Q: What does HSE give for Mg5O6Zn (space group P31m)?
A: The calculated E_g is 4.61 eV.

Task: estimate the TPSSh result for Br4I2K2Te (space group I4/m) (-1.5% biaxial strain in the (001) plane).
Answer: calculated E_g 2.39 eV

Task: estimate the HISS+SOC result for ordered AlI0.5Br0.5 (space group C2/m) (on the lattice of Ga2IBr).
Answer: calculated E_g 1.38 eV

Task: estimate the r²SCAN result for LiMg5 (space group P-62m) (on the lattice of Mg5Zn).
Answer: calculated E_g 0.00 eV

Q: What does TASK give for lonsdaleite Si (+1% biaxial strain in the (11-20) plane)?
A: The calculated E_g is 0.82 eV.
As measured, unstrained Si (4H, P63/mmc) has an optical gap of 1.2 eV (single crystal).

Q: What does vdW-DF-C09 give for Mo3PtRh2 (space group P3m1)?
A: The calculated E_g is 0.00 eV.

Task: estimate the vdW-DF2 result for IrRh2P3I5Cl (space group Cm).
Answer: calculated E_g 0.00 eV

Q: What does HSE give for zinc-blende InSb (space group F-43m) (+2% uniaxial strain along [110], other dimensions held)?
A: The calculated E_g is 0.18 eV.
Experiment gives unstrained InSb (zinc blende, F-43m) a band gap of 0.24 eV.

Task: estimate the DD-RSH-CAM result for wurtzite TeZn (space group P6_3mc) (+3.38% shear strain between [0001] and [1-100]).
Answer: calculated E_g 2.43 eV
Experiment gives TeZn (P63mc) a band gap of 2.3 eV (nanostructure, micro-photoluminescence of single nanowires at room temperature).

Task: estimate the rev-vdW-DF2 result for ordered InP0.25As0.25Sb0.5 (space group Pmm2) (at 3 GPa).
Answer: calculated E_g 0.00 eV

Q: What does r²SCAN give for GaLa3 (space group I4/mmm)?
A: The calculated E_g is 0.00 eV.
In experiments on GaLa3 (phase not stated), the band gap is 0 eV (a metal, no gap).

Q: What does HSE give for SbPO5 (space group P4/nmm)?
A: The calculated E_g is 3.53 eV.

Q: What does HSE give for ZnHgSe2 (space group P3m1) (on the lattice of CdHgSe2)?
A: The calculated E_g is 0.43 eV.

Q: What does LDA give for NiWF6 (space group R-3)?
A: The calculated E_g is 0.00 eV.

Task: estimate the HSE result for Cl4HgNa2 (space group Cmmm).
Answer: calculated E_g 3.60 eV

Task: estimate the BLYP result for BaSiP2O8 (space group C2/m) (-3% uniaxial strain along [010], other dimensions held).
Answer: calculated E_g 5.77 eV

Q: What does HSE give for cubic perovskite BaNbO3 (space group Pm-3m) (at 5 GPa)?
A: The calculated E_g is 0.00 eV.

Task: estimate the HSE result for ordered InP0.75Sb0.25 (space group P-43m).
Answer: calculated E_g 0.68 eV

Task: estimate the SCAN result for IrPt (space group R-3m).
Answer: calculated E_g 0.00 eV

Q: What does HISS give for GaHfZnZr (space group F222)?
A: The calculated E_g is 0.00 eV.

Task: estimate the HSE result for CaCoH6Li (space group F-43m).
Answer: calculated E_g 4.49 eV

Task: estimate the r²SCAN+rVV10 result for AgCuHgSiTe4 (space group I-4).
Answer: calculated E_g 0.21 eV

Q: What does r²SCAN give for Ca2PtGaO6 (space group R-3) (at 12 GPa)?
A: The calculated E_g is 0.00 eV.

Q: What does r²SCAN+rVV10 give for MoO4Sr (space group I4_1/amd)?
A: The calculated E_g is 4.32 eV.

Q: What does HSE give for Hf2LaNi (space group P4/mmm)?
A: The calculated E_g is 0.00 eV.

Q: What does HSEsol give for TaWS2Se2 (space group P3m1) (+1% biaxial strain in the (0001) plane)?
A: The calculated E_g is 0.00 eV.

Task: estimate the r²SCAN result for Zr3CuZn2 (space group P4mm).
Answer: calculated E_g 0.00 eV

Q: What does mBJ give for BeCd2Hg2Te5 (space group P1)?
A: The calculated E_g is 1.28 eV.

Q: What does M06-HF give for hexagonal Si2W (space group P6_222) (+1.6% uniaxial strain along [11-20])?
A: The calculated E_g is 4.81 eV.
When Si2W (hexagonal, P6222) is measured, the band gap is 0.4 eV (film, thermal gap from intrinsic region above 800 K, metastable phase, sheet resistivity vs temperature).

Q: What does RS-DDH give for ordered Zn0.25Cd0.75Se0.5Te0.5 (space group Amm2)?
A: The calculated E_g is 1.37 eV.

Q: What does r²SCAN give for Br4NbOTl (space group C2)?
A: The calculated E_g is 1.31 eV.

Q: What does GAM give for Ga3PBi2 (space group P3m1)?
A: The calculated E_g is 0.00 eV.